First-principles data

r2SCAN+U run on CuFeI4 (I-4, #82) finished: net magnetic moment = 0.0 μB per atom
r2SCAN run on Li2FeVO4 (C2221, #20) finished: formation energy = -2.2 eV per atom
r2SCAN run on Cr2Be3Ga (R-3m, #166), non-spin-polarized finished: bulk modulus = 186 GPa
r2SCAN run on Li2CoMnS4 (I-4) finished: formation energy = -0.9 eV per atom
PBE run on Ba2MgCdGe2 (Pmc21, #26) finished: formation energy = -0.5 eV per atom
PBE run on Sr2BN2Cl (R-3m, #166) finished: volume = 21 Å³ per atom [lab value: Sr2BN2Cl (Pnma): volume = 19.73 Å³/atom (diffraction)]
PBE run on AlCrO3 (R3c, #161) finished: calculated least direct gap = 1.90 eV
r2SCAN run on AgAl4BS8 (F-43m) finished: calculated band gap = 0.2 eV
a learned potential, harmonic, on a structure that the potential relaxed and DFT didn't run on Tl2AuSbSe4 (I-42m, #121) finished: lowest optical phonon at Γ (negative if imaginary) by a learned potential = -13 cm⁻¹, highest phonon at Γ without the LO shift by a learned potential = 251 cm⁻¹, lowest phonon among the waves that double the cell (negative if imaginary) by a learned potential = -17 cm⁻¹, most imaginary phonon (negative, or 0 if there is none) by a learned potential = -17 cm⁻¹, top of the phonon spectrum by a learned potential = 260 cm⁻¹
PBE run on La2Te2S (Ibam) finished: volume = 34 Å³ per atom
r2SCAN run on ordered Zr0.25Ti0.75H (Fm-3m, #225) finished: volume = 11 Å³ per atom
HSEsol run on CsLuSiS4 (P21/c) finished: calculated least direct gap = 3.97 eV, density = 4.29 g/cm³, energy above competing phases = -32 meV/atom
r2SCAN+rVV10 run on Bi4O5Se (Cmme, #67) finished: calculated least direct gap = 1.28 eV
r2SCAN run on TiVC2 (I41/amd, #141) finished: formation energy = -0.8 eV per atom
r2SCAN+rVV10 run on Li5Nd4C (I4mm, #107) finished: density = 4.06 g/cm³, states at Fermi level = 0.637 per eV per atom
r2SCAN run on La2Os3B5 (C2, #5) finished: formation energy = -0.5 eV per atom
HSEsol run on NaAlTe2 (Pna21, #33) finished: volume = 34 Å³ per atom
a test of r2SCAN+U's magnetic order (no splitting calculated) run on Sr2YFe3O8 (P4/mmm, #123) finished: mean altermagnetic splitting in HSE06 = 0.000 eV
PBE run on Gd7O3N5 (R3m, #160) finished: volume = 16 Å³ per atom
PBE run on Hf5CuAu4 (P4/n, #85) finished: volume = 19 Å³ per atom
r2SCAN run on Au3P3H4 (C2/c, #15) finished: formation energy = -0.1 eV per atom
r2SCAN run on ZrAsTe (Pnma) finished: density = 7.23 g/cm³, cohesive energy = 4.44 eV/atom, states at Fermi level = 0.491 per eV per atom
r2SCAN run on U5BC2 (R-3m, #166) finished: density = 16.59 g/cm³, energy above competing phases = 81 meV/atom, cohesive energy = 6.31 eV/atom, states at Fermi level = 1.84 per eV per atom
PBE run on LaO2 (Fm-3m) finished: density = 5.91 g/cm³, energy above competing phases = 256 meV/atom, cohesive energy = 6.13 eV/atom, states at Fermi level = 1.03 per eV per atom